First-principles data

With r2SCAN0, we obtain for Bi₂CdSr₂ (space group Cmc2₁, No. 36) (at the lattice parameters of Sr₂MgBi₂) a computed band gap of 1.2 eV.
With HSE, we obtain for La₃OY (space group Pm3̄m, No. 221) (at 1 gigapascals) a density of states within about 0.2 eV of the Fermi level of 0.717 states/eV per atom.
Calculations on PtY₃Zn₂ (space group P4/mmm, No. 123) with BEEF-vdW yield a volume of 23 Å³ per atom.
With WC, we obtain for AgMg₃Si₂Y₃ (space group P6̄2m, No. 189) a computed band gap of 0.0 eV.
With GGA-PBEsol, we obtain for MnCo2Al4 (space group R-3m) (remark: not the ground state) a transverse speed of sound in a polycrystal of 4.089 km/s and an elastic Debye temperature of 574.7 K.
With PBEsol+D3(BJ), we obtain for ceria (CeO2) (space group Fm-3m) (+1% biaxial strain in the (111) plane) a volume of 13 Å³ per atom. In the lab, unstrained CeO2 (Fm-3m) shows a volume of 13.19 Å³/atom (295 K, diffraction).
With MACE-MPA-0 (machine-learned potential), we obtain for ordered Mg₀.₂₅Hg₀.₇₅O (space group I4/mmm, No. 139) (remark: without LO-TO splitting) a top optical phonon of 393 cm⁻¹.
With HSE, we obtain for Cl₄OOsTl (space group C2/m, No. 12) (+3% biaxial strain parallel to (100), zero out-of-plane strain) a computed band gap of 0.0 eV.